Calculated properties

Within HSE06+D3(BJ), 1T-vanadium disulfide in P-3m1, #164 (remark: without LO-TO splitting) is found to have a highest optical phonon frequency at Γ of 443 cm^-1. In experiments on VS2 (P-3m1), the highest zone-centre phonon is 390 cm⁻¹ (powder, 5 K, far-infrared absorption in a CsI pellet).

2H-silicon was studied in PBEsol (remark: without LO-TO splitting), where its highest optical phonon frequency at Γ equals 503 cm^-1. In experiments on Si (P63/mmc), the highest zone-centre phonon is 516 cm⁻¹ (4-layer polytype, powder, Raman at room temperature).

Within PBEsol, silicon carbide (SiC) in Imm2, #44 (at 8 GPa) (remark: without LO-TO splitting) is found to have a highest optical phonon frequency at Γ of 971 cm^-1. When SiC (3C (zinc blende), F-43m) at ambient pressure is measured, the highest zone-centre phonon is 797.5 cm⁻¹ (292 K, FTIR reflectance).

Within MACE-MPA-0 (machine-learned potential), La2CoRh2Ni in C2/m, #12 (+1.6% uniaxial strain along [010], other dimensions held) (remark: without LO-TO splitting) is found to have a highest optical phonon frequency at Γ of 201 cm^-1.

ordered TiPtS1.5Se2.5 in Pm, #6 (+2.25% uniaxial strain along [001]) was studied in rVV10 (remark: without LO-TO splitting), where its highest optical phonon frequency at Γ equals 313 cm^-1.

Within PBEsol, Mg2CdHgZn2Te6 in P2, #3 (+2.4% biaxial strain in the (001) plane, other dimensions held) (remark: without LO-TO splitting) is found to have a highest optical phonon frequency at Γ of 244 cm^-1.

Cs2MgH4 in I4/mmm, #139 (+2.4% biaxial strain in the (100) plane, other dimensions held) was studied in PBEsol (remark: without LO-TO splitting), where its highest optical phonon frequency at Γ equals 999 cm^-1.

CaCoSn in P4/nmm, #129 was studied in r²SCAN (remark: without LO-TO splitting), where its highest optical phonon frequency at Γ equals 211 cm^-1.

Rb2CaMgF6 in Fm-3m, #225 (at 3 GPa) was studied in SevenNet-0+D3(BJ) (machine-learned potential) (remark: without LO-TO splitting), where its highest optical phonon frequency at Γ equals 500 cm^-1.

Within vdW-DF-C09, rock salt cadmium sulfide in Fm-3m, #225 (remark: without LO-TO splitting) is found to have a highest optical phonon frequency at Γ of 156 cm^-1. When CdS (F-43m) is measured, the highest zone-centre phonon is 246 cm⁻¹ (film, 4.1 nm, 100 K, in situ resonant Raman).

Within PET-OMat-S (machine-learned potential), Ga2AlAsSb2 in Imm2 (remark: without LO-TO splitting) is found to have a highest optical phonon frequency at Γ of 311 cm^-1.

VMo in Imma, #74 was studied in HSE06 (remark: without LO-TO splitting), where its highest optical phonon frequency at Γ equals 293 cm^-1.

Within HSE06, CaLaNiCu in Amm2, #38 (remark: without LO-TO splitting) is found to have a highest optical phonon frequency at Γ of 179 cm^-1.

Sc6WO12 in R-3 was studied in PBEsol (remark: without LO-TO splitting), where its highest optical phonon frequency at Γ equals 823 cm^-1.

Cd3Sn2S3Se2 in R3m, #160 (at 2 GPa) was studied in r²SCAN (remark: without LO-TO splitting), where its highest optical phonon frequency at Γ equals 253 cm^-1.

Cs2SnCl5I in I4mm, #107 was studied in PBEsol (remark: without LO-TO splitting), where its highest optical phonon frequency at Γ equals 290 cm^-1.